{"compound": "orthorhombic bismuth tantalate", "method": "HSE06", "HSE06 conduction-band complexity factor": 1.8, "minimum eigenvalue of the electron effective mass tensor at the HSE06 level [m₀]": 1.14, "maximum eigenvalue of the electron effective mass tensor at the HSE06 level [m₀]": 4.50, "smallest HSE06-calculated vertical energy difference between the electron band and the next band near the CB edge [eV]": 0.15, "assured Fermi surface complexity factor for electrons from HSE06": 1.7, "assured electron DOS mass mde calculated with the HSE06 hybrid functional [m₀]": 2.17}
{"compound": "Cd₂TeCl₃", "space_group": "P2₁/c", "method": "HSE06", "calculated min. direct gap [eV]": 3.25}
{"compound": "Au₂O(SeO₃)₂", "space_group": "Pba2", "method": "r2SCAN+rVV10", "shear elastic modulus [GPa]": 17, "Young's modulus [GPa]": 46}
{"compound": "Cu₂HgSiSeS₃", "space_group": "Cm", "method": "HSE06", "calculated band gap [eV]": 1.39}
{"compound": "Hf₁₁N₁₂", "space_group": "P1̄", "system": "Nᵢ", "method": "r²SCAN", "E_bind (single N interstitial) [eV]": -2.59, "volume change on inserting one N atom [Å^3]": 5.2, "change in total cell magnetisation on addition of one nitrogen atom [μ_B]": 0.00}
{"compound": "AgScSe2", "space_group": "P-3m1", "method": "r2SCAN+rVV10", "V/N [Å³/atom]": 21.5}
{"compound": "Li₄Mg", "space_group": "R3̄m", "method": "r²SCAN", "net spin moment [μB per atom]": 0.00}
{"compound": "LuY₁₅Ge₁₆O₅₆", "space_group": "R3̄m", "method": "HSE06", "calculated band gap [eV]": 5.19}
{"compound": "RbNaS", "space_group": "P4/nmm", "method": "r²SCAN", "bulk modulus B [GPa]": 25}
{"compound": "NiGeTeO₆", "space_group": "P3̄1c", "method": "r2SCAN+U", "maximum local magnetic moment [μ_B]": 1.76, "spontaneous magnetization [T]": 0.00, "E(lowest non-FM order) − E(FM) [meV per magnetic atom]": -6}
{"compound": "LuYO₃", "space_group": "Pnma", "method": "r2SCAN+rVV10, averaged at 300 K", "average hole effective mass [m₀]": 1.57}
{"compound": "Ag₂WO₄ (silver(I) tungstate)", "space_group": "P1̄", "lab value": "Ag2WO4 (Fd-3m): band gap = 3.21 eV (powder, diffuse reflectance)", "method": "DD-r2SCANH with spin-orbit coupling", "calculated band gap [eV]": 3.54}